Computed values

Sn3Cl2Br4 (P-3m1) was studied in r²SCAN+rVV10, where its hole effective mass mh* harmonically averaged over directions equals 1.503 m0 and its median energy of optical excitations equals 5.418 eV.
Within PBEsol+DMFT, La2NiCuSi4 (Amm2) (+2.4% biaxial strain in the (001) plane) is found to have a calculated band gap Eg of 0.0 eV.
SnCl3Br (Pmn21) was studied in r²SCANh, where its calculated smallest direct gap equals 4.236 eV.
ZnNiCr2 (P4/mmm) was studied in r2SCAN meta-GGA, where its ν_VRH equals 0.308.
Sn7Se5Te2 (R-3m) (+3.38% shear strain between [0001] and [1-100]) was studied in HSE06 hybrid DFT, where its calculated band gap Eg equals 0.0 eV.
AgLi2Cl (Cmcm) was studied in GAM, where its E_form equals -0.8 eV/atom.
Mo6CoTa2 (C2/m) was studied in PET-OMat-S (machine-learned potential) (remark: without LO-TO splitting), where its ω_max(Γ) equals 248 cm^-1.
Within r2SCAN meta-GGA, BaGe3S4 (Cmmm) is found to have a volume of 23 Å³ per atom.
Within HSE06 hybrid DFT, Mg3STe2 (P3m1) is found to have a calculated smallest direct gap of 2.477 eV.
Within GFN1-xTB (tight binding), Ti (Fm-3m) is found to have a compression modulus of 152 GPa. Measurements on Ti (α (hcp), P63/mmc) find a bulk modulus of 105.1 GPa.
Sn4P5 (C2/m) was studied in HSE06 hybrid DFT, where its density of electronic states g(E) within roughly 0.2 eV on either side of the Fermi level equals 0.323 states/eV per atom.
Within HSE06 hybrid DFT, HfBa2S4 (Pbam) is found to have a calculated smallest direct gap of 2.402 eV.
C7H5NS5 (P-1) (under uniaxial strain of -1% in the [100] direction) was studied in r²SCAN+D3(BJ), where its ΔE vs. the undeformed cell equals 0.216 meV atom⁻¹ and its stress along the uniaxial loading direction (positive for tension) equals -0.526 GPa.
Within GGA-PBEsol, CuUCsSe3 (Cmcm) (biaxially strained by +1.5% in the (100) plane) is found to have a length of lattice vector a of 4.017 Å, a lattice parameter b of 16.05 Å, a lattice constant c of 10.65 Å, a calculated density of 6.493 g cm⁻³, an average nearest-neighbor distance ⟨dNN⟩ of 2.688 Å and a minimum first-shell coordination distance d_min of U of 2.812 Å. Experimentally, CuUCsSe3 (Cmcm) has a = 4.144 Å (153 K, on the paper's own axes).
Within MACE-MPA-0 (machine-learned potential), Ni2Mo3Ru3 (P4mm) (remark: without LO-TO splitting) is found to have an ω_max(Γ) of 219 cm^-1.
HfN (P63/mmc) (under uniaxial strain of -1.5% in the [0001] direction) was studied in r2SCAN meta-GGA, where its volume equals 11 Å³ per atom. Experimentally, unstrained HfN (Fm-3m) has a volume of 11.53 Å³/atom (diffraction).